[PBEsol] CdAlAsSe in R3m, rhombohedral: volume = 25 Å³/atom
[BLYP] CaPtLi₂ in P4/mmm, tetragonal: volume = 20 Å³/atom
[HSE06] ordered Ge₀.₁Sn₀.₉ in R3m, rhombohedral: volume = 34 Å³/atom
[HSE12s] Pt₃Pd₆TlCd₂ in C2/m, monoclinic: volume = 16 Å³/atom
[PET-OMat-S (machine-learned potential)] In5PSb4 in R3m: volume = 34 Å³/atom
[PBEsol] PbB₂ZrS₅O in P1, triclinic: volume = 20 Å³/atom
[HSE06] Gd₃Te₂Se in P3̄m1, trigonal (remark: not the ground state): volume = 28 Å³/atom
[r2SCAN] RuIr₂ in I4/mmm, tetragonal: volume = 14 Å³/atom
[PBEsol] cubic perovskite CsCaCl3 in Pm-3m: volume = 31 Å³/atom
[PBEsol] GdVO₄ (gadolinium orthovanadate) in P4/nbm, tetragonal, -1% uniaxial strain parallel to [110]: volume = 12 Å³/atom [measured: unstrained GdVO4 (I41/amd): volume = 13.63 Å³/atom (diffraction)]
[r2SCAN] Li₂AgBiBr₆ in R3, rhombohedral: volume = 28 Å³/atom
[SCAN] Y₃CuSi₂Al₃ in P6̄2m, hexagonal: volume = 19 Å³/atom
[SOGGA11] Y₂ScPt₆Pd₃ in C2/m, monoclinic, (010) biaxial strain, ε = +0.75%: volume = 17 Å³/atom
[HSE06] Ta4W in R-3m: volume = 18 Å³/atom
[optB86b-vdW] Ga₃AlPAs₃ in Pmm2, orthorhombic, (001) biaxial strain, ε = +3%: volume = 23 Å³/atom
[PBEsol] In₅PAs₃Sb in R3m, rhombohedral: volume = 29 Å³/atom
[PET-MAD-S 1.6 (machine-learned potential)] Cd₄HgSSe₄ in R3m, rhombohedral, (0001) biaxial strain, ε = +0.8%: volume = 29 Å³/atom
[r2SCAN] TaRuCu₂ in I4/mmm, tetragonal: volume = 14 Å³/atom
[HSE06] NbIr2Al in Fm-3m: volume = 15 Å³/atom
[PET-MAD-S 1.6 (machine-learned potential)] Pd₃In in Pmmn, orthorhombic: volume = 16 Å³/atom
[r2SCAN] ordered Rb₁.₅Na₁.₅As in R3̄m, rhombohedral: volume = 37 Å³/atom
[HISS] WHfMoO6 in P312: volume = 11 Å³/atom
[PBEsol] MgYAlGe₂ in P3m1, trigonal: volume = 21 Å³/atom
[MACE-MPA-0 (machine-learned potential)] EuIrGe₂ in R3̄m, rhombohedral: volume = 21 Å³/atom
[PBEsol] TiNb2Au9 in P-3m1: volume = 17 Å³/atom
[PBEsol] Rb₂Ra₂SO₂ in C2/m, monoclinic: volume = 31 Å³/atom
[PET-OMAD-S (machine-learned potential)] InAl₂P₂Sb in Imm2, orthorhombic: volume = 24 Å³/atom
[PET-OMat-S (machine-learned potential)] ZnAl₂Se₄ (zinc aluminum selenide) in P4̄2m, tetragonal: volume = 25 Å³/atom [measured: ZnAl2Se4 (I-4): volume = 23.58 Å³/atom (diffraction)]
[OFR2] ZrAgSn in F4̄3m, cubic: volume = 22 Å³/atom
[HSE06] BeCdSeTe in Pmm2: volume = 25 Å³/atom
[rVV10] Ti₂Ru₃Ga in P4/mmm, tetragonal: volume = 15 Å³/atom
[MACE-MPA-0+D3(BJ) (machine-learned potential)] H2AsPZrO6 in P3m1: volume = 13 Å³/atom